DFT results

tetragonal InO₆Sn₂Ta in P4/mmm was studied in DFT-PBE, where its cell length a equals 4.108 angstrom, its c equals 8.334 angstrom, its crystallographic density Dx equals 7.429 g/cm^3 and its average nearest-neighbor distance equals 2.166 angstrom.
Within DFT-PBEsol, VNbO4 in Cmmm (-1.2% uniaxial strain along [100]) is found to have a cell length a of 6.490 angstrom, a b lattice parameter of 6.652 angstrom, a c of 2.973 angstrom, a crystallographic density Dx of 5.379 g/cm^3, an average nearest-neighbor distance of 1.966 angstrom and a d_min(Nb–first shell) of 1.976 angstrom.
Within DFT (r2SCAN), trigonal As₅In₆P in P3m1 (under biaxial strain of +1.2% in the (0001) plane) is found to have a cell length a of 4.347 angstrom, a c of 20.89 angstrom, a crystallographic density Dx of 5.316 g/cm^3, an average nearest-neighbor distance of 2.630 angstrom, a d_min(P–first shell) of 2.565 angstrom and a d_max from P to its first coordination shell of 2.625 angstrom.
Within DFT-PBE, cubic ZrO2 in Fm-3m is found to have a cell length a of 5.102 angstrom, a crystallographic density Dx of 6.163 g/cm^3 and an average nearest-neighbor distance of 2.209 angstrom. In experiments on it, a = 5.12 Å (cubic fluorite) and the density is 5.9 g/cm³ (cubic, stabilised with CaO).
Within DFT-PBEsol, orthorhombic GeO₆Si₂ in C222 (under biaxial strain of -0.8% in the (010) plane) is found to have a cell length a of 5.131 angstrom, a b lattice parameter of 9.176 angstrom, a c of 5.649 angstrom, a crystallographic density Dx of 2.807 g/cm^3, an average nearest-neighbor distance of 1.637 angstrom and a d_min(Si–first shell) of 1.618 angstrom.
InAlSb2 in P-4m2 (+1.6% uniaxial strain along [001]) was studied in DFT-PBEsol, where its cell length a equals 4.449 angstrom, its c equals 6.403 angstrom, its crystallographic density Dx equals 5.049 g/cm^3, its average nearest-neighbor distance equals 2.712 angstrom, its d_min(Al–first shell) equals 2.683 angstrom and its d_max from Al to its first coordination shell equals 2.683 angstrom.
Within DFT-PBE, Cd2HgS2Se in P3m1 (+1.6% biaxial strain in the (0001) plane) is found to have a cell length a of 4.345 angstrom, a c of 20.65 angstrom, a crystallographic density Dx of 5.591 g/cm^3, an average nearest-neighbor distance of 2.619 angstrom, a d_min(Cd–first shell) of 2.584 angstrom and a d_max from Cd to its first coordination shell of 2.698 angstrom.
Within DFT-PBE, tetragonal CoNa₅O₂S in P4/mmm (under biaxial strain of -0.5% in the (001) plane) is found to have a cell length a of 4.606 angstrom, a c of 8.047 angstrom, a crystallographic density Dx of 2.314 g/cm^3, an average nearest-neighbor distance of 2.206 angstrom, a d_min(Na–first shell) of 2.274 angstrom and a d_max from Na to its first coordination shell of 2.318 angstrom. In experiments on unstrained CoNa5O2S (P4/mmm), a = 4.598, c = 8.056 Å (diffraction).
Within DFT-PBEsol, trigonal GeSi₅ in P3̄m1 is found to have a cell length a of 3.850 angstrom, a c of 19.09 angstrom, a crystallographic density Dx of 2.887 g/cm^3 and an average nearest-neighbor distance of 2.361 angstrom.
Within PBE+D3(BJ), monoclinic Br₂Cl₂CuGa in Cm is found to have a cell length a of 12.13 angstrom, a b lattice parameter of 3.661 angstrom, a c of 6.342 angstrom, a crystallographic density Dx of 4.376 g/cm^3, an average nearest-neighbor distance of 2.411 angstrom and a ∠(a, c) of the conventional cell of 101.3 degrees.
orthorhombic In₂Ni₃Pd₃Sb₂ in Pmm2 was studied in DFT-PBEsol, where its cell length a equals 4.192 angstrom, its b lattice parameter equals 5.375 angstrom, its c equals 7.533 angstrom, its crystallographic density Dx equals 9.477 g/cm^3 and its average nearest-neighbor distance equals 2.564 angstrom.
Within DFT-PBEsol, orthorhombic AlAsMg₁₀ in Amm2 is found to have a cell length a of 10.18 angstrom, a b lattice parameter of 3.185 angstrom, a c of 15.70 angstrom, a crystallographic density Dx of 2.251 g/cm^3 and an average nearest-neighbor distance of 2.995 angstrom.
Within DFT-PBE, cubic CoFeMn₂ in F4̄3m (under biaxial strain of -2% in the (111) plane) is found to have a cell length a of 5.623 angstrom, a crystallographic density Dx of 8.400 g/cm^3, an average nearest-neighbor distance of 2.414 angstrom, a d_min(Mn–first shell) of 2.412 angstrom, a d_max from Mn to its first coordination shell of 2.501 angstrom and an out-of-plane strain normal to (111) of 1.301 %.
MgFe3Se4 in P-4m2 (no spin) was studied in rev-vdW-DF2, where its cell length a equals 3.768 angstrom, its c equals 10.91 angstrom, its crystallographic density Dx equals 5.445 g/cm^3 and its average nearest-neighbor distance equals 2.386 angstrom.
Within rev-vdW-DF2, hexagonal MoS₂TaTe₂ in P6̄m2 (-0.8% strain applied along the [0001] axis) is found to have a cell length a of 3.321 angstrom, a c of 13.45 angstrom, a crystallographic density Dx of 7.709 g/cm^3, an average nearest-neighbor distance of 2.627 angstrom, a d_min(Te–first shell) of 2.808 angstrom and a d_max from Te to its first coordination shell of 2.808 angstrom.
Within DFT-PBEsol, 4H-gold (+1.5% strain applied along the [0001] axis) is found to have a cell length a of 2.872 angstrom, a c of 9.718 angstrom, a crystallographic density Dx of 18.84 g/cm^3, an average nearest-neighbor distance of 2.872 angstrom, a d_min(Au–first shell) of 2.872 angstrom and a d_max from Au to its first coordination shell of 2.942 angstrom. When unstrained Au (ccp, Fm-3m) is measured, the density is 19.32 g/cm³ (293 K).
Within DFT (r2SCAN), orthorhombic BaO₆SnSrTi in Pmmm (under 2.5 GPa) is found to have a cell length a of 4.018 angstrom, a b lattice parameter of 5.657 angstrom, a c of 5.677 angstrom, a crystallographic density Dx of 6.273 g/cm^3 and an average nearest-neighbor distance of 2.145 angstrom.
Within DFT-PBEsol, monoclinic N₈Nb₅Ta₃ in Pm (under 8 GPa) is found to have a cell length a of 5.075 angstrom, a b lattice parameter of 5.489 angstrom, a c of 5.868 angstrom, a crystallographic density Dx of 11.37 g/cm^3, an average nearest-neighbor distance of 2.170 angstrom and a d_min(N–first shell) of 2.164 angstrom.
Within DFT-PBE, tetragonal NSiTi in I4₁md (under biaxial strain of +0.8% in the (001) plane) is found to have a cell length a of 4.273 angstrom, a c of 7.580 angstrom, a crystallographic density Dx of 4.318 g/cm^3, an average nearest-neighbor distance of 1.947 angstrom, a d_min(N–first shell) of 1.878 angstrom and a d_max from N to its first coordination shell of 2.145 angstrom.
Within DFT-PBE, orthorhombic As₄BaFe₄Rb in Cmmm (without spin polarization) is found to have a cell length a of 5.490 angstrom, a b lattice parameter of 13.37 angstrom, a c of 5.488 angstrom, a crystallographic density Dx of 6.148 g/cm^3 and an average nearest-neighbor distance of 2.543 angstrom.
Within PBE+U, monoclinic F₇FeInSr in C2/c is found to have a cell length a of 9.623 angstrom, a b lattice parameter of 9.627 angstrom, a c of 7.719 angstrom and a ∠(a, c) of the conventional cell of 128.1 degrees.
monoclinic MgO₂Zn in Cm was studied in DFT-PBE, where its cell length a equals 10.81 angstrom, its b lattice parameter equals 3.274 angstrom, its c equals 11.29 angstrom, its crystallographic density Dx equals 4.114 g/cm^3, its average nearest-neighbor distance equals 1.990 angstrom and its ∠(a, c) of the conventional cell equals 100.2 degrees.
trigonal Se₄SnV in P3̄m1 (-2% strain applied along the [112̄0] axis) was studied in PBE+D3(BJ), where its cell length a equals 3.648 angstrom, its c equals 23.47 angstrom, its crystallographic density Dx equals 6.043 g/cm^3, its average nearest-neighbor distance equals 2.600 angstrom, its d_min(V–first shell) equals 2.526 angstrom and its d_max from V to its first coordination shell equals 2.559 angstrom.
monoclinic AsGe₂P₃Zn₂ in C2 (under 3 GPa) was studied in DFT (r2SCAN), where its cell length a equals 12.01 angstrom, its b lattice parameter equals 5.428 angstrom, its c equals 5.448 angstrom, its crystallographic density Dx equals 4.650 g/cm^3, its average nearest-neighbor distance equals 2.326 angstrom and its d_min(As–first shell) equals 2.396 angstrom.